DFT results

Task: estimate the DFT-PBE result for MgCuP (No. 62).
Answer: average volume per atom 15.0 A^3/atom

Q: What does DFT-PBEsol give for bcc tungsten?
A: The bulk modulus K is 324 GPa.
Experiment gives it a bulk modulus of 314 GPa (at low temperature).

Task: estimate the DFT-PBEsol result for AlGa2Sb3 (No. 156).
Answer: C33 104.2 GPa, C44 26.79 GPa, Hill-averaged Poisson ratio 0.257, calculated Vickers hardness (empirical relation) 4.588 GPa, longitudinal wave velocity of the polycrystalline aggregate 4.269 km/s and transverse wave speed c_T in a polycrystalline solid 2.440 km/s

Q: What does PW91 give for beta1-PdZn (-2% uniaxial deformation along [100])?
A: The minimum optical phonon frequency ω_min at the Γ point (imaginary modes negative) is 146.1 cm-1.

Task: estimate the DFT (LDA) result for PZT 50/50 (No. 38).
Answer: average volume per atom 13.1 A^3/atom

Q: What does DFT-PBEsol give for CaCdSn2 (No. 38)?
A: The average volume per atom is 27.3 A^3/atom.

Task: estimate the DFT-r2SCAN result for Ag5CuSn2 (No. 11).
Answer: density of electronic states g(E) within roughly 0.4 eV on either side of the Fermi level 0.242 states/eV per atom

Task: estimate the DFT-PBE result for VNBr (Cmmm) (on the lattice of TaNBr).
Answer: total magnetic moment per atom 0.22 μ_B/atom

Task: estimate the PET-OMat-S (machine-learned potential) result for Ba2HfTe4 (No. 139).
Answer: formation enthalpy -1.28 eV atom⁻¹

Task: estimate the DFT-PBE result for NbTaS2Se2 (No. 156).
Answer: density of electronic states g(E) within roughly 0.2 eV on either side of the Fermi level 0.825 states/eV per atom

Q: What does vdW-DF-cx give for PtCo3GeSi3 (No. 6) (biaxial ε_∥ = -1.2%, (001) plane)?
A: The DOS(E_F) is 0.288 states/eV per atom.

Task: estimate the PBE+D3(BJ) result for MoSeTe (No. 160).
Answer: harmonic average of the effective mass of holes over crystal directions 1.064 mₑ, isotropic shear modulus μ (Hill approximation) 37.32 GPa, Young's modulus (Voigt–Reuss–Hill average) 90.76 GPa, C11 158.6 GPa and C12 36.85 GPa

Task: estimate the DFT-PBEsol result for NaAg3I4 (P-43m) (+0.75% biaxial strain in the (001) plane).
Answer: effective mass of electrons 0.21 mₑ

Q: What does DFT-HSE06 give for CdMnTe2 (Cmmm) (-1% biaxial strain in the (100) plane)?
A: The total magnetic moment per atom is 0.00 μ_B/atom.

Task: estimate the PW91 result for Heusler Ni2MnIn.
Answer: density of electronic states g(E) within roughly 0.2 eV on either side of the Fermi level 0.684 states/eV per atom, average Fermi velocity 4.731 10⁵ m/s, DOS spin polarization near E_F -35.67 % and largest on-site spin moment 3.588 Bohr magnetons
When it is measured, the ordered moment is 3.7 μB (for Mn, 15 K, XMCD).

Q: What does LAK give for Ca4PdO6 (No. 167) (biaxial ε_∥ = -1.2%, (0001) plane)?
A: The calculated band gap E_g is 2.24 eV.

Task: estimate the DFT-PBEsol result for SnGeSi14 (P-42m).
Answer: formation enthalpy 0.04 eV atom⁻¹

Task: estimate the DFT-PBEsol result for NbGe2 (I4/mmm).
Answer: bulk modulus K 156 GPa

Q: What does DFT (LDA) give for In2GeSiO7 (No. 8)?
A: The calculated E_g^dir is 2.537 eV.

Q: What does DFT-HSE06 give for NaMgAs (P4/nmm) (-0.5% uniaxial strain along [100])?
A: The calculated E_g^dir is 1.782 eV.

Q: What does PET-OMAD-S (machine-learned potential) give for SiTeH2 (No. 123)?
A: The average volume per atom is 15.5 A^3/atom.

Q: What does DFT-PBE give for HfN (P63/mmc) (at 10 GPa) (remark: doubtful)?
A: The average Fermi velocity is 5.164 10⁵ m/s.

Q: What does GW (G0W0 from PBE) give for B1 calcium oxide?
A: The calculated band gap E_g is 5.93 eV.
In experiments on CaO (Fm-3m), the band gap is 6.9 eV (direct, from optical data).

Q: What does HSE06@PBE give for a sheet of Mo2SSe3 (+3% uniaxial strain along a shortest lattice vector, other dimensions held) (remark: doubtful)?
A: The valence band maximum below the vacuum level is 5.44 eV.